Hf$_3$SSe$_2$Te$_3$ (space group Cm), ultrathin sheet, N = 2 layers by rev-vdW-DF2 → theoretical bandgap energy 0.00 eV
KMnS2 (space group C2/c), (001) surface, 4.9 Å film by revPBE → ionization potential (IP) 3.61 eV
HfWO$_4$ (space group Cmmm), (100) slab, 6.8 Å thick layer by CHGNet 0.3.0 (machine-learned potential) → E$_{surf}$ 0.69 J m-2
NiIr$_2$Si$_6$ (space group Immm) by DFT-PBE → incompressibility 172 GPa
FeB-type TiSi, (001) slab, 7.4 Å thick layer by DFT (LDA) → electronic DOS in a window of about ±0.2 eV centered on the Fermi energy 1.025 states/eV per atom
GaAlB$_2$N$_4$ (space group P3m1), (11-20) slab, 5.7 Å thick layer by DFT-PBEsol → CBM depth below vacuum 3.06 eV
RuIrGe$_2$ (space group Pmn2$_1$), (010) slab, 5.9 Å thick layer by DFT-PBEsol → E$_{surf}$ 2.48 J m-2
Cd$_2$Bi$_2$O$_4$BrCl (space group Pm) by PBE+D3(BJ) → v$_L$ (polycrystal) 3.138 km s⁻¹, transverse sound velocity v$_t$ of the polycrystalline aggregate 1.598 km s⁻¹, Debye temperature from elastic constants 197.4 K
marcasite FeS2 (space group Pnnm), neutral S vacancy, 24-atom cell, Fe-rich by DFT-r2SCAN → formation energy 2.44 eV
TaWN$_2$ (space group P-6m2), (11-20) slab, 5.8 Å thick layer by DFT-PBEsol → work function φ 4.53 eV
beta-GaS, ultrathin sheet, N = 2 layers by r2SCAN+D3(BJ) → CBM depth below vacuum 3.87 eV
C54 TiSi$_2$, (010) slab, 4.1 Å thick layer by DFT-PBEsol → electronic DOS in a window of about ±0.2 eV centered on the Fermi energy 0.769 states/eV per atom
AgSbTe2 (space group R-3m), neutral Te vacancy, 28-atom cell, from the pure elements by DFT-r2SCAN → formation energy 1.67 eV
rocksalt HfC (space group Fm-3m) by DFT-PBE (remark: doubtful: it includes the strain energy of another functional's geometry) → ΔH$_f$ -0.96 eV/atom; vs measured: formation enthalpy = -225.9 kJ/mol (cubic, 298 K)
HfZrGe$_2$O$_8$ (space group I-4) by DFT-r2SCAN → ΔH$_f$ -2.82 eV/atom
YRuBi (space group F-43m), (110) slab, 11.8 Å thick layer by DFT-PBE → work function φ 3.55 eV
InGaN2 (space group Pmc21) by DFT-PBE → theoretical bandgap energy 0.38 eV; vs measured: In0.5Ga0.5N (alloy, wurtzite, P63mc): band gap = 1.75 eV (film, 295 K, optical absorption)
NiAl, (110) film, about 8 Å thick, with Si for the outermost Al by DFT-PBEsol → theoretical bandgap energy 0.00 eV
V$_2$RuFe (space group P4/mmm), (110) slab, 6.2 Å thick layer by DFT-PBEsol → work function φ 4.76 eV
GeSi$_2$N$_4$ (space group Pm) by DFT-PBE → lattice parameter a 7.803 Å, lattice parameter b 2.985 Å, cell parameter along the c axis 7.813 Å, conventional unit-cell parameter β 119.8 °
Na3As-type Li$_3$P, substitutional Ge on the P site (Ge$_{\mathrm{P}}$), 12.5% Ge-doped, under +2% (0001) epitaxial strain by HSE06+D3(BJ) (remark: doubtful) → total spin moment per cell 0.000 μB, largest atomic spin magnetic moment 0.000 μB
Hf$_2$ZrS$_4$TeSe (space group Cm) by PBE+D3(BJ) (remark: doubtful) → ε$_s$ 38.9
BeOs$_2$Si, (110) slab, thickness ≈ 8 Å, indices referred to the ordered cell by vdW-DF-cx → theoretical bandgap energy 0.00 eV
beta-Sn$_3$N$_4$, (0001) slab, 6.9 Å thick layer by HSEsol → CBM depth below vacuum 5.49 eV